formula; space group; theory; cell volume per atom [Å³ per atom]; lab value
CoSc₃Si₃; C2/m, No. 12; r2SCAN meta-GGA; 16.6; -
Ti₃LiN₂; P6₃/mmc, No. 194; r2SCAN meta-GGA; 12.8; -
SrCu2O2; I41/amd; r2SCAN meta-GGA; 14.6; -
Ba3Cu4Sb4; C2/m; r2SCAN meta-GGA; 26.8; -
BaGe₂O₅; Cmce, No. 64; r²SCANh; 12.2; -
Cd₂CuZr; I4/mmm, No. 139; r2SCAN meta-GGA; 18.6; -
SrCu2O3; Cmmm; r2SCAN meta-GGA; 13.2; -
PdLi₂O₂; Immm, No. 71; HSE06 hybrid DFT; 10.3; volume = 10.41 Å³/atom (diffraction)
SnY₄N₃; P6₃/mmc, No. 194; r2SCAN meta-GGA; 17.6; -
TlPd₆Mg; I4mm, No. 107; r2SCAN meta-GGA; 15.9; -
Zr₂As₂O₁₂S; Pc, No. 7; r²SCAN+rVV10; 15.2; -
CrSBr; F4̄3m, No. 216; r2SCAN meta-GGA; 22.6; -
Al3BN4; Cm; r²SCAN+rVV10; 9.2; -
Sn₄Pd; Ccce, No. 68; optB86b-vdW; 24.2; volume = 23.55 Å³/atom (diffraction)
YAu2Al; P63/mmc; r2SCAN meta-GGA; 20.1; -
K2Cu2ThS4; C2/m; r²SCAN+rVV10; 22.7; -